Th2SbN2 (space group I4/mmm) by PBE -> volume 23 Å³/atom; vs measured: volume = 22.25 Å³/atom (diffraction)
MgIr2Al (space group Fm-3m) by PBEsol -> phonon-limited resistivity at 300 K along the best direction, with spin-orbit coupling 3.92 μΩ cm, ratio of the highest to the lowest resistivity by direction, with spin-orbit coupling 1, phonon-limited resistivity at 77 K by Ziman's formula, with spin-orbit coupling 0.64 μΩ cm, rise of the phonon-limited resistivity with temperature at 300 K, with spin-orbit coupling 0.37 % per K, Drude lifetime of the electrons at 300 K, with spin-orbit coupling 29.6 fs, plasma energy in PBEsol, with spin-orbit coupling 6.49 eV
Tl3VO4 (space group P63) by r2SCAN+rVV10 -> density 7.81 g/cm³, cohesive energy 4.61 eV/atom
Lu3Al (space group P-62m) by PBE -> net moment 0.0 μB/atom
KICl4 (space group P4/mcc) by r2SCAN -> computed Kane energy of the transition across the least direct gap 0.00 eV
ordered Rb2Mg0.5Zn0.5O2 (space group I222) by HSE06 -> volume 19 Å³/atom
K2LiCuF6 (space group Fm-3m) by HSE06 -> computed least direct gap 4.06 eV, density 3.45 g/cm³
La2ZnO4 (space group I4/mmm) by r2SCAN -> density-of-states mass of the electrons 0.59 mₑ, electron mass in the lightest direction 0.52 mₑ, electron mass in the heaviest direction 0.79 mₑ, electrons' distance to the next band at their edge 1.24 eV, density-of-states mass of the holes 2.15 mₑ, hole mass in the lightest direction 0.47 mₑ
La3(B3O6)(BH4)2(BO3)(OH) (space group Pm) by HSE06 (remark: without LO-TO splitting) -> top optical phonon 3817 cm-1
ordered CaMn2As1.5P0.5 (space group P-3m1) by HSE06 -> computed band gap 0.9 eV
Ca2CuZn (space group P6_3/mmc) by PBEsol -> phonon-limited resistivity at 300 K 12 μΩ cm
MgNiAl2 (space group Cmcm), compare: mixture by BEEF-vdW -> formation energy in BEEF-vdW -0.354 eV per atom, spread of the formation energy over BEEF-vdW's ensemble 0.097 eV per atom, spread of the energy above the mixture of its competing phases 52 meV per atom, share of the ensemble in which it lies below the mixture of its competing phases 32 %
LuBeF5 (space group I212121) by r2SCAN -> volume 13 Å³/atom
TlSbSe2 (space group R3m), gap: HSE06, wavelength: 589, thickness: 500 by r2SCAN with independent particles and HSE06's gap, where absorption reaches 1 per μm -> photon energy at which absorption reaches 1 per μm 0.68 eV
NiFeOF3 (space group Amm2) by r2SCAN+U -> volume 11 Å³/atom
La3ThAs4 (space group Pm-3m) by PBEsol -> phonon-limited resistivity at 300 K along the best direction 25.87 μΩ cm, ratio of the highest to the lowest resistivity by direction 1.00, phonon-limited resistivity at 77 K by Ziman's formula 4.20 μΩ cm, rise of the phonon-limited resistivity with temperature at 300 K 0.36 % per K, Drude lifetime of the electrons at 300 K 18.7 fs, plasma energy in PBEsol 3.18 eV
RbLa2F7 (space group P63/mmc) by r2SCAN -> net moment 0.0 μB/atom
Ba2Pd4Sb2S (space group P-3m1) by PBEsol -> net moment 0.0 μB/atom
α-K2Te2 by r2SCAN+rVV10 with independent particles and HSE06's gap, at long wavelengths -> long-wave birefringence by independent particles 0.786, long-wave refractive index by independent particles 2.16
LiTlRe2O8 (space group P-3) by r2SCAN -> electronic permittivity 3.11
CaSnN2 (space group R-3m) by r2SCAN -> hole mass in the heaviest direction 0.89 mₑ, holes' distance to the next band at their edge 0.48 eV, least vertical distance from the electrons' band to the next, near its edge 2.24 eV, holes' least distance to the next band, among the states near their edge 0.00 eV, distance from the electrons' edge to the other spin's 0.00 eV, distance from the holes' edge to the other spin's 0.00 eV
D1a MoNi4 by r2SCAN -> volume 11 Å³/atom; vs measured: volume = 11.66 Å³/atom (diffraction)
Ni2NbBO6 (space group Pnma) by r2SCAN -> volume 10 Å³/atom; vs measured: volume = 9.73 Å³/atom (diffraction)
CsHg2Cl5 (space group I4/mcm) by HSE06, on the structure from r2SCAN+rVV10, of the electrons alone, at long wavelengths -> birefringence in HSE06 0.181, refractive index in HSE06 1.704